DFT-r2SCAN run on HfRh6Zn5 (Cmmm) finished: volume = 14 Å³/atom
DFT-r2SCAN run on intermetallic LaScGa (P4/nmm) finished: volume = 27 Å³/atom
DFT-r2SCAN run on intermetallic Ba3Sr3AuIn2 (P-62m) finished: volume = 42 Å³/atom
r²SCAN+rVV10 run on Y3Sb2As (P-3m1) finished: volume = 28 Å³/atom
DFT-r2SCAN run on promethium samarium yttrium nitride PmSmY2N4 (P2/m) finished: volume = 16 Å³/atom
r²SCAN+rVV10 run on EuCaAsCl (R3m) finished: volume = 27 Å³/atom
DFT-r2SCAN run on CdLiSbF6 (P312) finished: volume = 14 Å³/atom
DFT-r2SCAN run on Ca3GeO (Pnma) finished: volume = 21 Å³/atom; vs experiment: volume 21.12 Å³/atom (diffraction)